DFT results

Q: What does PET-OMat-S (machine-learned potential) give for a neutral Au(Ga) center (site 1 of 2) in orthorhombic V12AuGa3 (Pmmm) (relative to the pure elements, supercell of 32 atoms)?
A: The defect formation energy is 0.27 eV.

Task: estimate the DFT (PBEsol) result for tetragonal Hf3ZrFe4 (P4/mmm).
Answer: Hill shear modulus 80.95 GPa, isotropic Young's modulus in the Voigt–Reuss–Hill (VRH) scheme 211.9 GPa, c11 341.4 GPa, c12 108.7 GPa, c13 104.2 GPa and c33 345.7 GPa

Q: What does HISS give for monoclinic Ti5Hf2C2N5 (C2/m)?
A: The average DOS within approximately ±0.4 eV of the Fermi level is 0.252 states/eV per atom.

Q: What does DFT (r2SCAN) give for α-nickel molybdate?
A: The unit-cell edge length a is 9.559 Å, the b lattice parameter is 8.748 Å, the lattice constant c is 7.626 Å and the cell angle beta (conventional cell) is 114.0 degrees.
When it is measured, a = 9.592, b = 8.755, c = 7.655 Å (powder, X-ray diffraction, on the paper's own axes).

Q: What does rMS-RPBEl give for a P(Se) center (site 3 of 4) in orthorhombic TiMo3Se8 (Pmm2) (on 1 of 16 sublattice sites) (remark: doubtful: it includes the strain energy of another functional's geometry)?
A: The energy of substitution is 1.29 eV.

Task: estimate the hybrid DFT (HSE06) result for a Zn(Pt) center (site 1 of 3) in orthorhombic La2Pt4CuSi3 (C222) (on 1 of 12 sublattice sites).
Answer: average DOS within approximately ±0.4 eV of the Fermi level 0.347 states/eV per atom

Task: estimate the r²SCAN+rVV10 result for a Se(S) center (next to 1 Ag, 1 Ga and 2 Zn) in monoclinic AgZnGaS3 (Cm) (on 1 of 18 sublattice sites).
Answer: computed max. energy gap near E_F 1.191 eV and computed energy separation between the highest filled and lowest empty states 1.191 eV

Task: estimate the PET-OMAD-S+D3(BJ) (machine-learned potential) result for a neutral S(Se) center (site 2 of 4) in monoclinic Sn4S3Se4Te (Pm) (relative to the pure elements, supercell of 24 atoms).
Answer: defect formation energy -0.33 eV

Task: estimate the DFT (LDA) result for a sheet of Sb2CrS6 (C2/m) (1 layer).
Answer: net magnetization 0.23 μ_B/atom

Q: What does r²SCAN+SOC give for a neutral H(i) center in tetragonal Ba2Au4GaGe3 (P-4m2) (relative to the pure elements, supercell of 30 atoms) (remark: doubtful: it includes the strain energy of another functional's geometry)?
A: The defect formation energy is 0.18 eV.

Task: estimate the DFT (PBEsol) result for cubic PdTl2Cl6 (Fm-3m) (remark: doubtful).
Answer: directionally averaged hole effective mass (harmonic mean) 1.775 m0

Q: What does HISS give for the (010) surface of monoclinic Gd2OS2 (P21/c) (10.4 Å slab)?
A: The maximum local spin moment is 6.935 μ_B.

Q: What does DFT (PBEsol) give for the (110) surface of monoclinic Cs2Ga2As2O (C2/m) (3.8 Å slab)?
A: The γ_surf is 0.30 J/m².

Task: estimate the DFT (r2SCAN) result for the (10-11) surface of rhombohedral Sc4IrCo2 (R-3m) (11.2 Å slab).
Answer: γ_surf 1.67 J/m²

Q: What does hybrid DFT (HSE06) give for orthorhombic Hf3TiCr2Si4 (Amm2)?
A: The mean atomic volume is 15.4 Å³/atom.

Q: What does r²SCAN+rVV10 give for cubic Hf4Co7Ge6 (Im-3m)?
A: The average DOS within approximately ±0.4 eV of the Fermi level is 0.485 states/eV per atom.

Q: What does DFT (r2SCAN) give for a neutral Sc vacancy in C15 ScAl2 (Fd-3m) (24-atom cell, Sc-rich)?
A: The defect formation energy is 2.51 eV.

Q: What does hybrid DFT (HSE06) give for the (101) surface of tetragonal Cs3Au2Br (P4/mmm) (8.0 Å slab)?
A: The computed E_gap is 1.61 eV.

Task: estimate the DFT (PBEsol) result for fluorite-type AuGa2.
Answer: mean atomic volume 18.9 Å³/atom
As measured, AuGa2 (Fm-3m) has a volume of 18.57 Å³/atom (diffraction).

Task: estimate the DFT (r2SCAN) result for CsAgCdTe2 (I-4m2).
Answer: unit-cell edge length a 4.637 Å, lattice constant c 16.00 Å, ρ 5.873 g/cm3, average nearest-neighbor distance 3.121 Å and separation of the closest pair of atoms 2.907 Å

Task: estimate the hybrid DFT (HSE06) result for Cs2MoOBr5 (I4mm).
Answer: ΔH_f -1.53 eV/atom

Task: estimate the DFT (PBEsol) result for an Au(Pt) center (site 1 of 3) in orthorhombic Sr2HfPt4Ge3 (C222) (on 1 of 12 sublattice sites).
Answer: energy of substitution 0.71 eV

Task: estimate the DFT (PBEsol) result for a neutral V(Ba) center in orthorhombic Ba2Pt5Ga4 (Fmmm) (relative to the pure elements, supercell of 33 atoms).
Answer: defect formation energy 2.88 eV

Q: What does PET-OMat-S (machine-learned potential) give for monoclinic K4NiPdTe4 (C2/m)?
A: The ΔH_f is -0.75 eV/atom.

Q: What does MACE-MPA-0 (machine-learned potential) give for tetragonal Ir2ZnGa (P4/mmm)?
A: The c44 is 102.6 GPa, the ν (Hill average) is 0.333, the longitudinal acoustic velocity (polycrystalline average) is 4.696 km/s, the aggregate shear-wave velocity V_S is 2.349 km/s and the Debye temperature (elastic) is 325.7 K.

Task: estimate the DFT (r2SCAN) result for a neutral H(i) center in hexagonal Gd5Sb3 (P63/mcm) (32-site supercell, μ_Gd at the Gd-rich limit).
Answer: defect formation energy -0.54 eV

Q: What does hybrid DFT (HSE06) give for the (101) surface of tetragonal Pt4PdNi5 (P4/mmm) (10.6 Å slab) (remark: doubtful: the cells may differ in a second way, such as a distortion that only some of them made, so their differences needn't come from the stated change)?
A: The electron work function is 4.66 eV.

Task: estimate the hybrid DFT (HSE06) result for a (110)-oriented film of Y8RuCu2 (film thickness ~10 Å, plane indexed on the ordered lattice, Gd replacing the outermost Y atoms).
Answer: average DOS within approximately ±0.2 eV of the Fermi level 0.620 states/eV per atom, spin polarisation near the Fermi level 0.51 % and maximum local spin moment 7.202 μ_B

Task: estimate the r²SCAN+rVV10 result for monoclinic Pd8AuSn2 (C2/m).
Answer: average DOS within approximately ±0.4 eV of the Fermi level 0.423 states/eV per atom

Q: What does DFT (PBEsol) give for the (100) surface of tetragonal NaBTiO4 (I-4) (12.3 Å slab)?
A: The γ_surf is 1.78 J/m².

Q: What does hybrid DFT (HSE06) give for monoclinic Ag2Cd4Tl2S7Cl (Cm) (dopants far apart)?
A: The computed max. energy gap near E_F is 0.694 eV and the computed energy separation between the highest filled and lowest empty states is 0.603 eV.

Q: What does WC give for a (010)-oriented film of MgTiAu4 (approximately 9 Å in thickness, {001}-oriented in the parent tetragonal frame, copper in place of the outermost gold)?
A: The electron work function is 4.23 eV.